SnSe₂, atomically thin sheet | LDA | mean in-plane Young's modulus of the sheet: 63.77 N/m
cubic perovskite SrTiO₃, [001] axis strained uniaxially by +2% | r2SCAN | energy relative to the unstrained cell: 3.949 meV/atom | uniaxial stress, positive in tension: 5.473 GPa
ScPb₂NbO₆ (Amm2, No. 38), under biaxial strain of +1% in the (001) plane | PBEsol | energy relative to the unstrained cell: 1.881 meV/atom | mean in-plane stress, positive in tension: 2.454 GPa
wurtzite InN (P6₃mc, No. 186) | PBEsol (remark: doubtful) | elastic constant C44: 45.79 GPa | Poisson's ratio (Hill average): 0.332 | Vickers hardness (empirical estimate): 7.741 GPa | longitudinal speed of sound in a polycrystal: 5.438 km/s | transverse speed of sound in a polycrystal: 2.728 km/s | elastic Debye temperature: 365.1 K; vs measured: Vickers hardness 11.2 GPa, Debye temperature 660 K (wurtzite, calorimetric, calorimetry); InN (P63mc): C44 55 GPa (film, grazing-incidence inelastic x-ray scattering)
Sb2Ga2PAs3 (Pm) | PBEsol | hole mass (harmonic mean over directions): 0.390 m_e | shear modulus (Hill average): 18.35 GPa | Young's modulus (Hill average): 46.92 GPa | Poisson's ratio (Hill average): 0.278 | longitudinal speed of sound in a polycrystal: 3.397 km/s
4H-SiC (P63mc), +1% biaxial strain in the (0001) plane | non-SCC DFTB (tight binding) | energy relative to the unstrained cell: 3.321 meV/atom | mean in-plane stress, positive in tension: 4.836 GPa
W₆C₅ (C2/m, No. 12), [100] axis strained uniaxially by +1% | PBE | volume: 11.2 Å³/atom
Ge₇S₂Se₅ (Immm, No. 71) | PET-MAD-S 1.6 (machine-learned potential) | volume: 21.7 Å³/atom
ordered Ge₀.₈₇₅Si₀.₁₂₅ (Pmm2, No. 25) | PBEsol | lattice constant a: 4.001 Å | lattice constant b: 7.997 Å | lattice constant c: 5.644 Å | density: 4.934 g/cm³ | mean distance to the nearest neighbour: 2.434 Å | shortest distance from Si to its first shell of neighbours: 2.411 Å
Sn₄ZnSe₅ (I4/mmm, No. 139), at a pressure of 3 GPa | r2SCAN (remark: doubtful) | density of states within about 0.2 eV of the Fermi level: 0.079 states/eV per atom
SnSi₆C₃ (Cm, No. 8), strained +5.4% in shear between [100] and [010] | GFN1-xTB (tight binding) | density of states within about 0.2 eV of the Fermi level: 0.251 states/eV per atom
TiO2 (P42/nmc) | PBE (remark: without LO-TO splitting) | highest zone-center phonon frequency: 633 cm-1; vs measured: TiO2 (rutile, P42/mnm): highest zone-centre phonon 826 cm⁻¹ (Raman)
CoNiB (Fmmm, No. 69) | MACE-MPA-0 (machine-learned potential) | lowest optical phonon at the zone centre (negative if imaginary): 124.5 cm⁻¹
La₂Au₃Sb (Pmm2, No. 25) | PBEsol | density of states within about 0.2 eV of the Fermi level: 0.538 states/eV per atom
HfPtSe2Te2 (Pm), -4.5% biaxial strain in the (100) plane | PBE+D3(BJ) | density of states within about 0.2 eV of the Fermi level: 0.335 states/eV per atom | energy relative to the unstrained cell: 31.20 meV/atom | mean in-plane stress, positive in tension: -4.484 GPa
HfSi₅N₈ (R-3m, No. 166) | PBEsol | elastic constant C13: 118.0 GPa | elastic constant C33: 527.1 GPa | elastic constant C44: 178.9 GPa | Poisson's ratio (Hill average): 0.212 | longitudinal speed of sound in a polycrystal: 9.652 km/s | transverse speed of sound in a polycrystal: 5.837 km/s